First-principles data

Nb₅Si₂As [I4/mcm, tetragonal] | r2SCAN | bulk modulus B 201 GPa
Rh₂CaGe₂ [I4/mmm, tetragonal], (1 0 3) face | r2SCAN | surface energy 1.22 J/m²
GeSe₂ (germanium(IV) selenide) [P4₂/nmc, tetragonal] | HSE06 | calculated minimum direct band gap 1.21 eV; vs lab value: GeSe2 (P21/c): band gap = 2.5 eV (crystalline)
Co₆Si₂B [P-62m, hexagonal] | r2SCAN | energy lowering from the most stable collinear to a non-collinear spin structure 0.0 meV per magnetic atom | energy gain of noncollinear order at fixed geometry 4.4 meV per magnetic atom | stabilisation energy of non-coplanar magnetic order with respect to the lowest-energy planar or collinear order 0.0 meV per magnetic atom | stabilisation energy of the lowest-energy order found (collinear or non-collinear) with respect to the candidate's own magnetic order 0.0 meV per magnetic atom | resultant moment per magnetic site with spin orientations relaxed 0.00 μB | magnetization allowing for noncollinear spins 0.00 T
MgLi₄Sb₂ [R-3m, rhombohedral] | r2SCAN+rVV10 | average volume per atom 19.9 Å^3/atom
double perovskite TiNiLa₂O₆ | r2SCAN+U+rVV10 | net magnetization 0.00 μ_B/atom
MnFe3Al4 [I4/mmm] | r2SCAN | average volume per atom 12.8 Å^3/atom
BaS₂ (barium disulfide) [I4/mcm, tetragonal] | r2SCAN+rVV10 | shear modulus G 22 GPa | Young's modulus 57 GPa
CrNdSrO₄ [I4mm, tetragonal] | HSE06 (remark: 4f moments left out) | site magnetic moment (max.) 2.34 μB | Js 0.00 T | FM stabilisation energy against the most favourable competing order -78 meV per magnetic atom
chalcopyrite copper aluminum selenide | r2SCAN+rVV10 | average volume per atom 21.4 Å^3/atom; vs lab value: volume = 21.54 Å³/atom (diffraction)
TaNb2W2 [Cmcm] | r2SCAN | shear modulus G 57 GPa | Young's modulus 158 GPa
Pd₄DyP₂ [P4₂/mnm, tetragonal] | r2SCAN | bulk modulus B 157 GPa
Mn₆HfSi₆ [P6/mmm, hexagonal] | r2SCAN | bulk modulus B 177 GPa
HgCu₂SiTe₂Se₂ [C2, monoclinic] | a learned potential, on slabs that it relaxed and DFT didn't | mean surface energy γ of the equilibrium morphology (slabs relaxed by ML force field, not by DFT) 0.48 J/m² | area fraction of the dominant facet family in the Wulff shape (MLIP-relaxed slabs, no DFT relaxation) 26 % | flatness of the equilibrium crystal shape from slabs relaxed with a machine-learning potential rather than DFT 1.303 | elongation of the equilibrium crystal shape from slabs relaxed with a machine-learned potential rather than DFT 1.02 | equilibrium morphology sphericity (slabs optimised by ML potential, not by DFT) 0.92
ThCsSe₂ [P6₃/mmc, hexagonal] | r2SCAN+rVV10 | lowest energy change on exchanging the positions of two dissimilar atoms 2.99 eV
TiSc₂O₅ [Cmc2₁, orthorhombic] | r2SCAN+U | formation enthalpy -3.71 eV atom⁻¹
Zn₃MgSe₄ [I-42m, tetragonal], neutral V(Se) | r2SCAN+rVV10 | change in total cell magnetization due to one vacancy 0.00 μB
Nb5Te4 [I4/m] | r2SCAN | shear modulus G 42 GPa | Young's modulus 107 GPa
tetragonal barium dioxide [I4/mmm, tetragonal], (0 0 1) face | r2SCAN | adsorption energy E_ads of H₂O on a surface metal or metalloid cation -0.44 eV | adsorption energy E_ads of NH₃ on a surface metal or metalloid cation -0.38 eV | adsorption energy difference (H₂O minus NH₃) at a metal or metalloid cation site -0.06 eV
calcium-ferrite-type CaGa₂O₄, Ga(Ca) | the study of a defect in HSE06 (with r2SCAN's lattice and size correction) | HSE06 donor charge transition level below the conduction band minimum 1.01 eV | HSE06 acceptor ionisation energy of the defect, measured from the top of the valence band 4.08 eV | HSE06 trap depth of the deepest defect level, relative to the nearest band edge 1.01 eV
ScZr4Te2Se6 [C2/m] | r2SCAN | net magnetization 0.00 μ_B/atom
IrNb₂Te₆ [P-31m, trigonal], spin-unpolarized | r2SCAN+rVV10 | formation enthalpy -0.33 eV atom⁻¹
chalcopyrite LiInSe2 [I-42d], (211) surface | r2SCAN | surface energy 0.58 J/m²
monoclinic nickel tungsten oxide | r2SCAN+rVV10 | ρ 8.07 g cm⁻³ | energy above the convex hull of competing phases -75 meV atom⁻¹ | energy of cohesion 6.13 eV atom⁻¹